DFT results

crystal, space group, system, functional, remark, result, experiment
sodium lithium telluride (Na2LiTe3), #63, -, DFT-r2SCAN, doubtful: it includes the strain energy of another functional's geometry, formation energy -0.83 eV per atom, -
Mn3PtNi2Sb3, P3m1, -2% biaxial strain in the (0001) plane, AM05, -, density of electronic states g(E) within roughly 0.2 eV on either side of the Fermi level 0.237 states/eV per atom; spin polarization near the Fermi level 88.23 %; largest atomic spin magnetic moment 3.600 Bohr magnetons, -
Al1 B1 Ga2 N4, #6, "biaxially strained by -3% in the (001) plane, cell otherwise fixed", HSE06@PBE, -, calculated lowest direct band-gap energy E_dir 3.599 eV, -
cadmium indium gallium oxide (Cd2InGaO5), #194, "biaxially strained by +1.6% in the (10-10) plane, cell otherwise fixed", MACE-MPA-0 (machine-learned potential), -, E(ε) − E(0) 6.133 meV/atom; mean biaxial stress (tension positive) 4.190 GPa, -
S1 Se1 Sn1, #8, -2% equibiaxial strain in (001), PET-OMat-S+D3(BJ) (machine-learned potential), -, E(ε) − E(0) 4.248 meV/atom; mean biaxial stress (tension positive) -1.489 GPa, -
barium hafnium tin oxide (Ba3Hf2SnO9), #164, -, HSE06@PBE, -, calculated lowest direct band-gap energy E_dir 6.418 eV, -
LaVO3, Pm-3m, -, TPSS, not the ground state; doubtful, mean atomic volume 11.9 Å^3/atom, volume 11.96 Å³/atom (diffraction)
B4 N7 Sb3, #8, P = 2 GPa, rVV10, -, mean atomic volume 12.2 Å^3/atom, -
Sn2GePb5, P3m1, -1.5% uniaxial strain along [0001], PET-OMat-S (machine-learned potential), -, E(ε) − E(0) 1.290 meV/atom; axial stress under uniaxial loading (tensile positive) -0.705 GPa, -
zirconium tungsten telluride (ZrWTe8), #89, -, PET-OMat-S (machine-learned potential), -, frequency of the lowest Γ-point optical mode (negative values denote imaginary frequencies) 63.84 1/cm, -
tantalum tungsten carbide (Ta3WC4), #15, -, TPSS, -, density of electronic states g(E) within roughly 0.4 eV on either side of the Fermi level 0.313 states/eV per atom, -
indium gallium yttrium nitride (In2Ga3YN6), #156, -, RPBE, -, hole effective mass (harmonic mean over directions) 0.428 m_e, -